Simulation summary

CsSrInI6 in P312 / DFT-LDA (remark: doubtful: it includes the strain energy of another functional's geometry) / formation energy: -1.41 eV/atom
YSc2InN4 in P4/mmm / PET-MAD-S 1.6 (machine-learned potential) / elastic constant C44: 137.6 GPa / Poisson's ratio νH in the Hill approximation: 0.206 / longitudinal wave speed cL in a polycrystal: 7.861 km s⁻¹ / isotropic aggregate VS: 4.784 km s⁻¹ / θD from the mean sound velocity: 676.6 K
HgZnSSe in R3m, -1% biaxial strain in the (0001) plane / r2SCANh / volume: 23.9 Å3/atom
Ba2YTaO6 in I4/m / r²SCAN / volume: 15.1 Å3/atom
NS2O in P-1 / GGA-PBEsol (remark: doubtful: it includes the strain energy of another functional's geometry) / formation energy: -0.18 eV/atom
Pt3CuAl2 in P3m1, (0001) plane strained biaxially by +3.6% / HSE / theoretical bandgap: 0.00 eV
SrMg2SbBi in P3m1 / GGA-PBEsol / bulk modulus: 39 GPa
TiTaNbMo3 in Cmm2 / r²SCAN / dimensionless electron–phonon coupling λel-ph: 0.612 / mean free path le of conduction electrons at room temperature: 5.678 nm
BaPdPt2O6 in Cmmm, at the lattice parameters of SrPdPt2O6 / GGA-PBEsol / lowest zone-center optical phonon frequency (negative if imaginary): 65.46 cm⁻¹
cubic Nb3Sn, under uniaxial strain of +1% in the [111] direction / HSE / volume: 18.4 Å3/atom [experiment: unstrained Nb3Sn (Pm-3n): volume 18.33 Å³/atom (diffraction)]
V3SnN in Pm-3m / PET-OMAD-S (machine-learned potential) / polycrystalline shear modulus in the Voigt-Reuss-Hill approximation: 85.52 GPa / E_Hill: 224.5 GPa / elastic constant C11: 336.7 GPa / elastic constant C12: 131.1 GPa / elastic constant C44: 75.62 GPa / Poisson's ratio νH in the Hill approximation: 0.313
Cs2Rb2AuIBr2 in Cmmm / PBE0 (remark: doubtful: it includes the strain energy of another functional's geometry) / excess enthalpy over a mechanical mixture of Cmmm Cs2Rb2AuBr3 and Cmmm Cs2Rb2AuI3: 10.28 meV/atom
SrMoF6 in I4/m / vdW-DF-C09 / net magnetic moment μ: 0.25 μ_B/atom
VRuCuZn in F-43m / r²SCAN / formation energy: -0.07 eV/atom
V4NbC4 in I4/m / PET-OMAD-S (machine-learned potential) / volume: 10.1 Å3/atom
LaZrPO6 in P312 / GGA-PBEsol / hole effective mass (harmonic mean over directions): 1.153 m₀ / polycrystalline shear modulus in the Voigt-Reuss-Hill approximation: 60.30 GPa / E_Hill: 160.6 GPa / elastic constant C11: 294.9 GPa / elastic constant C12: 158.5 GPa